When trigonal Bi2SbTe3 (No. 164) is calculated with r2SCAN, the magnetic moment per atom is 0.00 μ_B/atom.
When rhombohedral MgNi4O8 (No. 166) is calculated with r2SCAN+U, the mean atomic volume is 10.4 A^3/atom.
We ran r2SCAN0 on triclinic Rb2KBa2W2O8(AsO4) (No. 2) and found that its computed direct gap Eg^dir is 6.58 eV, its density ρ is 4.54 g/cm3 and its decomposition energy (negative if stable) is 40 meV/atom.
We ran r2SCAN on MnCoGa2 (P21/c) and found that its mean atomic volume is 13.9 A^3/atom. Measurements on MnCoGa2 (Fm-3m) find a volume of 12.47 Å³/atom (diffraction).
When triclinic Gd3Y13O24 (No. 1) is calculated with r2SCAN, the density ρ is 5.54 g/cm3, the decomposition energy (negative if stable) is 1 meV/atom and the cohesive energy is 7.19 eV/atom.
We ran r2SCAN on tetragonal silicon disulfide (SiS2) (No. 122) and found that its modulus of rigidity (G) is 4 GPa and its Young's modulus is 10 GPa.
When trigonal Ni3Pt3Rh4Ir2O18 (No. 143) is calculated with r2SCAN+U, the modulus of rigidity (G) is 97 GPa and the Young's modulus is 256 GPa.
We ran DD-r2SCANH with spin-orbit coupling on orthorhombic Hg3Te2I2 (No. 35) and found that its computed band-gap energy is 1.76 eV. In the lab, Hg3Te2I2 (C2/c) shows a band gap of 1.93 eV (direct).